Calculated properties

Task: estimate the rVV10 result for C12H14Ru (P212121) (under 1.5 GPa).
Answer: cell volume per atom 8 Å³ per atom
Experiment gives C12H14Ru (P212121) at ambient pressure a volume of 8.68 Å³/atom (100 K, diffraction).